Computed values

- fluorinated monoclinic ZrO2(-111), with 18.0 F per nm², reaction Zr(CO)* + 4 F* → Zr vacancy + ZrF4(CO)(g) at a top Zr atom (originally bonded to already come out onto the surface, 6.4 Å from its site, and has 6 F), in a rebuilt form of the surface, 1.33 nm² cell: r2SCAN+rVV10 (remark: not checked against measurements; a state may be metastable; the surface has many rebuilt forms, and lower ones may exist; the surface is metastable, as it has a lower form) desorption energy of the etch product 2.77 eV
- a-InGaZnO (In:Ga:Zn = 3:1:2), O atom (neighbours Zn at 1.97 Å (which has 4 O), In at 2.10 Å (6 O), In at 2.25 Å (6 O), In at 2.60 Å (6 O)), sample 3, generated by quenching, no defect introduced, smeared by 1 eV, energy axis anchored to the peak position measured for ZnO: r2SCAN with a full core hole (remark: not checked against measurements; a learned potential made the glass) peak cross-section of the O K-edge absorption (1st of 2 peaks) 1.00 Mb, peak cross-section of the O K-edge absorption (2nd of 2 peaks) 0.88 Mb
- clean CoSi2(111) with the surface stacking sequence Si/Co/Si, C atom (bonded to 3 H and C; C-C 1.53 Å; one of 2 alike) of intact adsorbed AlEt3, adsorption density 0.91 nm⁻²: PBEsol ΔSCF on r2SCAN+rVV10 geometries (remark: not checked against measurements; at best metastable, as a reacted form is lower) core-level C 1s binding-energy shift (relative to C bonded to 3 H and C in gaseous AlEt3, after adding the adsorbate-free surface's work function) -1.18 eV
- amorphous InGaZnO4 of low density (5.53 g/cm³), O atom (bonded to 1 In, 1 Ga and 1 Zn; 2.65 Å from the defect) at interstitial H (charge -1; as a hydroxyl; nearest metals In at 2.5 Å, In at 2.7 Å, Ga at 2.9 Å, In at 3.0 Å and Ga at 3.0 Å): DFT-r2SCAN (remark: such values missed their lab check; a learned potential made the glass; it may ionize in a larger cell; metals trap two of the electrons, and in HSE06 such forms are almost never as stable as charge +1) quadrupole coupling C_Q of ¹⁷O 5.11 MHz, field-gradient asymmetry η 0.51
- alpha-aluminum oxide (R-3c), nitrogen interstitial defect (N_i), net charge -3 per defect, number density 1 x 10^20/cm^3, scattering by free charge carriers excluded: HSE06 (partly with r2SCAN force constants) + T-matrix and Boltzmann transport (remark: the same calculation in r2SCAN missed its lab check on dopants that give free carriers; the defect's scattering is probably a little low) mean phonon-defect scattering rate from the force-constant change alone (2 THz) 1.1 ns⁻¹, mean phonon-defect scattering rate from the force-constant change alone (3 THz) 6.8 ns⁻¹, mean phonon-defect scattering rate from the force-constant change alone (4 THz) 39 ns⁻¹, mean phonon-defect scattering rate from the force-constant change alone (6 THz) 300 ns⁻¹, mean phonon-defect scattering rate from the force-constant change alone (8 THz) 230 ns⁻¹, mean phonon-defect scattering rate from the force-constant change alone (12 THz) 270 ns⁻¹
- SiClCH2CHCH2* dissociation to SiCH2CHCH2* + Cl* on the NiSi(111) surface exposing both Ni and Si: r2SCAN+rVV10//rev-vdW-DF2 (remark: not checked against measurements; the surface itself rearranges; a pose that displaces a surface atom is lower) reaction energy (each species adsorbed separately) -0.40 eV
- monoclinic HfO2 (P21/c), Al on Hf's site next to interstitial H, charge -1, spin 1/2, about C1 symmetry, nucleus: O with 4 Hf at 2.12 to 2.28 Å, 2.16 Å from the atom with the most spin: PBEsol on HSE06 geometries (remark: this charge is never the stable one) isotropic ¹⁷O hyperfine coupling a -0.50 MHz, axial ¹⁷O hyperfine coupling b (A∥ = a + 2b) -5.66 MHz, net spin on the atom (in its Voronoi cell) 0.074 electrons
- zinc-doped Hf0.5Zr0.5O2, monoclinic P21/c polymorph, 9.38% cation-site substitution, 4.69% of O sites vacant as compensation, fully relaxed, single Zr15Hf14Zn3O61 SQS: r2SCAN+rVV10 (remark: not checked against measurements) Hill bulk modulus 196 GPa, Hill shear modulus 84 GPa
- β-ZrF4(100) surface, reaction ZrBr3* + F* → Zr vacancy + ZrFBr3(g) at a top Zr atom (originally bonded to 6 F), cell area 1.54 nm²: ωB97M-V//r2SCAN+rVV10 (remark: not checked against measurements; a state may be metastable) desorption energy of the etch product 2.89 eV
- Cl-transfer step from adsorbed AlHCl to the Ru(0001) surface, AlHCl* → AlH* + Cl*: RPBE//rev-vdW-DF2 activation barrier from the adsorbed reactant 1.06 eV
- a-ZrSiO4, one He atom, at one supercell's bottleneck, ringed by 2 Zr, 3 Si and 5 O atoms and centred 1.96 Å from the nearest atom of the empty host, with a closest He–O contact of 2.18 Å: transition-state theory on r2SCAN+rVV10 (remark: this method missed its lab check on average over such films; a learned potential made the glass; uncertain by an order of magnitude or more; a real film may be far more permeable) log10 of the permeability in mol/(m s Pa) (that cell's, dilute gas, 25 °C) -25.4, log10 of the permeability in mol/(m s Pa) (that cell's, dilute gas, 200 °C) -20.9, log10 of the permeability in mol/(m s Pa) (that cell's, dilute gas, 400 °C) -18.6, log10 of the permeability in mol/(m s Pa) (that cell's, dilute gas, 900 °C) -16.2
- H3PO4-mediated Si–N bond cleavage in the Si(NH2)2(OH)-NHSiH3 cluster model of SiN_x in water, 3 additional explicit waters, etchant concentration 1 mol/L, associative mechanism, alternative to the lowest-energy path located: LC-ωPBE-D3(BJ)/SMD//B3LYP-D4 (remark: this method missed its lab check; ωB97M-V's Si-N barriers are far below those from measured etch rates) Gibbs energy barrier at 25 °C (largest rise from the reactants or any minimum reached first) 55.9 kJ/mol
- Si(111) surface with each topmost Si atom bonded to one F atom, etch step (*Si)2SiF2 + H2O(g) → (*Si)SiF2(OH) + *SiH (H2O breaking the Si-Si back bond; once the site has reacted with 1 F2), in-plane cell area of 1.15 nm²: HSE06-D3(BJ)//r2SCAN+rVV10 (remark: an adsorbed atom starts beneath the surface; its k-points omit Γ, so the gap may be too wide) theoretical gap of the thin slab with its surface states (before the step) 1.90 eV, highest occupied level of the slab (before the step, relative to vacuum) -7.34 eV, lowest unoccupied level of the slab (before the step, relative to vacuum) -5.44 eV
- H-covered Ge(001)-2×1, with its top layer of Si, reaction H* + H* → H2(g) (recombinative desorption) at the two atoms of one dimer (Si-H and Si-H), surface supercell of 2.56 nm²: transition-state theory on r2SCAN+rVV10 (remark: this method missed its lab check on barriers) log10 of the rate constant of crossing the barrier in s⁻¹ (300 °C) -9.1, log10 of the rate constant of crossing the barrier in s⁻¹ (400 °C) -5.7, log10 of the rate constant of crossing the barrier in s⁻¹ (500 °C) -3.2
- bare Cu(111) versus hydroxylated monoclinic ZrO2(-111), with 4.5 bridging OH per nm², initial uptake of HfCl4 after the inhibitor butylphosphonic acid (100 Pa; a layer with a one-molecule gap in each cell wherever it stays), precursor at 10 Pa: transition-state theory on r2SCAN+rVV10 (no better than guessing on published processes) (remark: this method missed its lab check on sticking probabilities; first steps on ideal surfaces, not a film's selectivity; this approach missed its lab check on selectivity; uptake on Cu(111) is rough; uptake on ZrO2 is rough) log10 of the uptake rate on Cu(111) over that on ZrO2 (150 °C) -4.2, log10 of the uptake rate on Cu(111) over that on ZrO2 (250 °C) -3.5, log10 of the uptake rate on Cu(111) over that on ZrO2 (350 °C) -2.9
- gaseous SeH(OEt), name: ethoxohydridoselenium: ωB97M-V without VV10//ωB97X-D3(BJ) (remark: not checked against measurements) mean static electronic polarizability 9.04 Å³
- the gas-phase dissociation W(N2) → W + N2: PBE0-D3(BJ)//ωB97X-D3(BJ) (remark: not checked against measurements; includes a large, rough spin-orbit shift; a ground state's spin is unsure) bond dissociation energy at 0 K 0.53 eV
- cubic nickel (Fm-3m), oxygen interstitial defect (O_i), ferromagnetic, H2O and H2 partial pressures of 1 bar each, assuming no compound formation: r2SCAN on rescaled RPBE geometries (remark: the same calculation in RPBE missed its lab check on heats of solution; this functional tends to overestimate metals' moments) log10 of the solubility in O atoms per host atom (100 °C) -41.9, log10 of the solubility in O atoms per host atom (400 °C) -24.1, log10 of the solubility in O atoms per host atom (800 °C) -15.7
- clean W(110) surface, dichlorobis(cyclopentadienyl)hafnium adsorbed on a full inhibitor layer of (dimethylamino)trimethylsilane (bound by SiMe3(NMe2) → SiC5H14N* + ½ H2; 2.0 per nm²), less one molecule per cell,, supercell area of 1.48 nm²: optB88-vdW//r2SCAN+rVV10 (remark: not checked against measurements) molecular adsorption energy (negative if bound) -1.70 eV
- Al-terminated θ-CuAl2(001) with one Cu atom 3.5 Å below the surface replaced by O, relaxed O position: off-site: rev-vdW-DF2 (remark: metastable, as the impurity lies lower away from the site) height of O above the clean surface's top atoms -3.24 Å, displacement of O from the lattice site 1.62 Å, distance from O to the nearest Al 1.80 Å, Bader charge of O -1.74 e, largest displacement of a host atom 0.21 Å
- reaction CoCp(CO)2(g) + AlI3(g) + 5/2 H2(g) → CoAl(s) + CH3CHCH2(g) + C2H4(g) + 2 CO(g) + 3/2 I2(g): rev-vdW-DF2 (remark: this method missed its lab check, putting depositions too far uphill) electronic reaction energy 2.47 eV, reaction free energy with each gas at 1 bar (200 °C) 1.82 eV, reaction free energy with each gas at 1 bar (300 °C) 1.62 eV, reaction free energy with each gas at 1 bar (400 °C) 1.44 eV
- gas-phase dissociation BH2(NHtBu) → BH(NHtBu) + H: r2SCAN-D4//ωB97X-D3(BJ) (remark: not checked against measurements) bond dissociation energy at 0 K 4.24 eV
- Ti(OMe)4 adsorbed on a free monolayer of MoS2, molecular adsorption, coverage 0.72 nm⁻²: rev-vdW-DF2//r2SCAN+rVV10 (remark: not checked against measurements; counts from the monomer, though the vapour can be largely dimers) adsorption energy (negative if bound) -0.57 eV
- cubic nickel monoaluminide (Pm-3m), (211) slab: optB88-vdW//rev-vdW-DF2 (remark: not checked against measurements) work function 4.63 eV; vs measured: NiAl (CsCl structure (B2), Pm-3m): work function = 4.81 eV ((110) face, photoemission low-energy cutoff)
- beta-Si3N4 (P63/m), vacancy of N next to a vacancy of Si, charge +1, spin 1, on the N site with 3 Si at a mean 1.73 Å, about C1 symmetry, nucleus: N with 3 Si at 1.70 to 1.74 Å, 4.83 Å from the atom with the most spin, mean of 2 alike: r2SCAN on HSE06 geometries (remark: in a test radical the isotropic part was over 25% off the all-electron value) isotropic ¹⁴N hyperfine coupling a 3.46 MHz, axial ¹⁴N hyperfine coupling b (A∥ = a + 2b) 1.45 MHz
- 4H-SiC (P63mc), interstitial Ni, in its lowest form at each charge: DFT-HSE06 (remark: not checked against measurements) relaxation volume (charge +2, Fermi level at the valence band top) 7.4 Å³, relaxation volume (charge +2, Fermi level at the conduction band bottom) 8.2 Å³, slope of the formation energy with tensile biaxial strain in the (001) plane (charge +2, Fermi level at the valence band top) -298 meV/%, slope of the formation energy with tensile strain under uniaxial stress along [100] (charge +2, Fermi level at the valence band top) -118 meV/%
- wurtzite GaN with Zn on 12.5% of the cation sites and Si on 12.5% of the cation sites, stress-free, one quasi-random Ga36Zn6Si6N48 cell, single domain: DFT (LDA) (remark: the same calculation in r2SCAN+rVV10 missed its lab check) piezoelectric constant d33 2.7 pm/V, piezoelectric constant d31 -1.5 pm/V, piezoelectric constant d15 -3.4 pm/V, piezoelectric constant d33,f of a clamped film (along c) 1.96 pm/V
- H-transfer step from adsorbed SiHF3 to the Mo(111) surface, SiHF3* → SiF3* + H*: harmonic transition-state theory on optB88-vdW//rev-vdW-DF2 (remark: the same calculation in rev-vdW-DF2 missed its lab check on barriers; it probably has a faster way to split; no saddle was found on the path) log10 of the forward rate constant in s⁻¹ (200 °C) 12.3, log10 of the forward rate constant in s⁻¹ (300 °C) 12.5, log10 of the forward rate constant in s⁻¹ (400 °C) 12.7, log10 of the backward rate constant in s⁻¹ (300 °C, per site at unit coverages) -1.8, log10 of the reaction probability per collision from the gas (300 °C) -0.2
- Al (Fm-3m), In on Al's site at the top of the slip by 1/6[11-2] on (111): DFT-r2SCAN (remark: not checked against measurements) segregation energy (on the site nearest the fault plane, negative if bound) -0.103 eV, change in the fault energy per 1% of sites (estimated for a dilute random solution) -5.1 mJ/m²
- wurtzite gallium nitride (P6_3mc), vacancy-fluorine pair (V_Ga–F_i), charge -1, spin 1/2, about C1 symmetry, nucleus: N with 3 Ga at 1.91 to 1.93 Å, with the most spin: r2SCAN on HSE06 geometries quadrupole coupling eQVzz/h of ¹⁴N 3.50 MHz, net spin on the atom (in its Voronoi cell) 0.784 electrons
- polar o-Hf0.5Zr0.5O2 with 18.8% of the cations replaced by Al and 4.69% of the O sites left vacant as compensation, fully relaxed, single Hf13Zr13Al6O61 SQS: DFT (LDA) (remark: not checked against measurements) mean optical permittivity 4.95
- rhombohedral lithium niobate (R3c), LiNbO3 prototype, [10-11] tensile loading, all other stresses zero: DFT-r2SCAN (remark: on a k-mesh that may miss the band edges; past the first instability in r2SCAN) theoretical band gap (at 9.4% tensile strain) 3.95 eV